monoclinic CuCrV$_{2}$O$_{6}$ [C2]
functional: PBE+U
atomic volume: 10.4 Å³/atom

B1 InN
functional: LAK
atomic volume: 13.0 Å³/atom
observed: InN (P63mc): volume = 15.39 Å³/atom (diffraction)

hexagonal close-packed Ag
functional: RPBE
atomic volume: 18.9 Å³/atom
observed: volume = 17.81 Å³/atom (diffraction)

orthorhombic TiSi [Cmmm], -1.6% uniaxial strain along [001]
functional: PET-MAD-S 1.6 (machine-learned potential)
atomic volume: 14.5 Å³/atom

orthorhombic In$_{2}$GaP$_{3}$ [Imm2], -1.6% uniaxial strain along [010]
functional: PBEsol+D3
atomic volume: 23.1 Å³/atom

monoclinic Ge$_{7}$Se$_{6}$Te [C2/m], at 1.5 GPa
functional: LDA
atomic volume: 21.2 Å³/atom

tetragonal KNaPbN$_{2}$ [P$\bar{4}$m2]
functional: PBE
atomic volume: 21.7 Å³/atom

trigonal CSi$_{5}$ [P3m1]
functional: MACE-MPA-0 (machine-learned potential)
atomic volume: 17.0 Å³/atom

cubic CeO [Fm$\bar{3}$m]
functional: r2SCAN
atomic volume: 15.3 Å³/atom

orthorhombic WMo$_{2}$VS$_{8}$ [Imm2], -3.6% biaxial strain in the (010) plane
functional: rev-vdW-DF2
atomic volume: 16.6 Å³/atom

TlIn [R-3m]
functional: MACE-MPA-0 (machine-learned potential)
atomic volume: 29.3 Å³/atom

FeNiB2 [Amm2], -0.5% biaxial strain in the (001) plane
functional: PBEsol
atomic volume: 7.7 Å³/atom

orthorhombic CoNi$_{3}$ [Cmmm]
functional: PBEsol
atomic volume: 10.4 Å³/atom

trigonal Ga$_{3}$AlIn$_{2}$N$_{6}$ [P31m], -1.5% uniaxial strain along [1-100]
functional: r2SCAN
atomic volume: 12.4 Å³/atom

GePb7 [P-43m]
functional: PET-OMAD-S (machine-learned potential)
atomic volume: 38.8 Å³/atom

orthorhombic HfGeO$_{4}$ [Cmmm]
functional: PBEsol
atomic volume: 10.9 Å³/atom
observed: HfGeO4 (I41/a): volume = 10.34 Å³/atom (diffraction)